DFT results

| crystal | symmetry | case | theory | remark | result | experimental value |
|---|---|---|---|---|---|---|
| Mg2AsCl | R3m | - | PET-OMAD-S+D3(BJ) (machine-learned potential) | doubtful: it relaxed to a cell whose proportions differ from the given one's by over 8% | modulus of rigidity (Hill average) 7.82 GPa; Hill-averaged Young's modulus 21.69 GPa; elastic stiffness coefficient c11 78.91 GPa; elastic stiffness coefficient c12 50.01 GPa; elastic stiffness coefficient c13 17.89 GPa; elastic stiffness coefficient c33 25.01 GPa | - |
| rock-salt MgO | - | - | PET-OMAD-S (machine-learned potential) | - | mean atomic volume 9.4 Å3/atom | volume = 9.33 Å³/atom (diffraction) |
| VTiO4 | Cmmm | - | vdW-DF2 | - | mean atomic volume 10.9 Å3/atom | - |
| CoTe | Cmcm | - | PBEsol | - | mean atomic volume 16.7 Å3/atom | - |
| ordered Sc0.25In0.25Al0.5N | I-4 | under biaxial strain of +2% in the (001) plane, other dimensions fixed | PBE | - | E_strained − E_unstrained 10.48 meV atom⁻¹; direction-averaged in-plane stress σip (positive for tension) 6.499 GPa | - |
| TaAlCa2O6 | I4/m | 4 GPa | LDA | - | volumetric strain -1.913 % | - |
| SrBiO3 | P21/c | +3% biaxial strain in the (001) plane | PET-OMAD-S (machine-learned potential) | - | mean atomic volume 15.9 Å3/atom | unstrained SrBiO3 (P21/c): volume = 15.38 Å³/atom (diffraction) |
| Ta3HfC2O2 | P3m1 | keeping the HfTa3C2N2 lattice | r2SCAN+rVV10 | - | density of electronic states g(E) within roughly 0.2 eV on either side of the Fermi level 0.698 states/eV per atom | - |